Simulation summary

Compound; Space group; Case; Functional; Remark; Result; measured
monoclinic BiSbV2O8; P2; -; r²SCANh; -; computed E_gap 3.51 eV; -
monoclinic HgCd3SSeTe2; Cm; -; r2SCAN; -; "volumetric mass density 6.035 g/cm³; average nearest-neighbour interatomic distance 2.653 angstrom; cell parameter a 8.909 angstrom; b-axis lattice constant 8.920 angstrom; unit-cell parameter c 6.261 angstrom; angle between the a and c axes of the conventional cell 90.27 degrees"; -
Sr5SSe4; I4/mmm; at 1 GPa; DD-r²SCANH; -; computed smallest valence-to-conduction band gap at the same k-point 3.884 eV; -
trigonal Co2ZrLaGe2; P-3m1; -; r²SCAN-L; -; density of states within about 0.2 eV of the Fermi energy 0.630 states/eV per atom; -
BaSrScNbO6; Cm; -; LDA; -; computed smallest valence-to-conduction band gap at the same k-point 2.836 eV; -
tetragonal Pt2Zr2Ca; I4/mmm; -; PET-OMAD-S (machine-learned potential); without LO-TO splitting; highest optical phonon frequency at Γ 230 1/cm; -
rhombohedral V2MoS6; R-3; +1.6% [11-20] uniaxial strain; optB88-vdW; -; density of states within about 0.2 eV of the Fermi energy 0.673 states/eV per atom; -
orthorhombic TiS3; Cmcm; (010) biaxial strain, ε = +0.75%; r²SCAN+D3(BJ); -; "maximum first-shell bond length around sulfur 2.658 angstrom; relative change in the (010) interplanar spacing -0.304 %"; -
monoclinic AuCuF4; C2/m; -; rVV10; -; "highest phonon frequency at q = 0 for the cell used in the calculation 483.6 1/cm; density of states within about 0.4 eV of the Fermi energy 0.517 states/eV per atom"; -
monoclinic BaSiP2O8; C2/m; -1% [010] uniaxial strain; r2SCAN; -; average volume per atom 12.5 Å3/atom; -
trigonal PtSn2Se6; P-31m; -; LDA; without LO-TO splitting; highest optical phonon frequency at Γ 234 1/cm; -
Mg2TaO3; C2/m; -; PET-OMat-S (machine-learned potential); -; average volume per atom 10.3 Å3/atom; -
rhombohedral RuTiO3; R-3; -; HSE06; -; bulk elastic modulus 237 GPa; -
monoclinic Bi6Zr2HfCa3; C2/m; -; HSE06; -; E_f -0.67 eV atom⁻¹; -
orthorhombic Ag2GeTe2S; Cmc2_1; -; HSE06; -; computed smallest valence-to-conduction band gap at the same k-point 0.907 eV; -
trigonal MoNbN; P31m; -; PBEsol; -; "lowest q = 0 optical phonon frequency ν_opt (minus sign if imaginary) 133.1 1/cm; phonon contribution to the basal-plane electrical resistivity at 300 K 75.06 μΩ cm; e-ph resistivity at 300 K (I ∥ c) 49.59 μΩ cm; dimensionless electron–phonon coupling λel-ph 0.766; mean free path le of conduction electrons at 300 K 2.221 nm"; -
Al2AsSb; P4/nmm; -; rMS-RPBEl; -; average volume per atom 20.6 Å3/atom; -
PdGeS4; P2/m; -; optPBE-vdW; -; average volume per atom 20.7 Å3/atom; -
orthorhombic Ta2ZrMoSi2; Fmm2; -; r2SCAN; -; "volumetric mass density 10.24 g/cm³; average nearest-neighbour interatomic distance 2.611 angstrom; cell parameter a 5.089 angstrom; b-axis lattice constant 8.814 angstrom; unit-cell parameter c 8.748 angstrom; average Mo-site bond length (15 nearest neighbors) 3.036 angstrom"; -
orthorhombic Pb3Ge5; Pmm2; -; SevenNet-l3i5 (machine-learned potential); -; bulk elastic modulus 49 GPa; -
tetragonal SnCuNi2; I4/mmm; (001) biaxial strain, ε = -2%; PBEsol; -; average volume per atom 12.6 Å3/atom; unstrained SnCuNi2 (Fm-3m): volume 13.05 Å³/atom (diffraction)
LaIrGa3; I4mm; -; vdW-DF-C09; -; density of states within about 0.2 eV of the Fermi energy 0.573 states/eV per atom; -
GaSF; R3m; at 8 GPa; HSE06+D3; without LO-TO splitting; highest optical phonon frequency at Γ 651 1/cm; -
orthorhombic SnPbSeTe; Amm2; +2% (010) biaxial strain, out-of-plane dimension fixed; HSE12s; -; computed E_gap 0.37 eV; -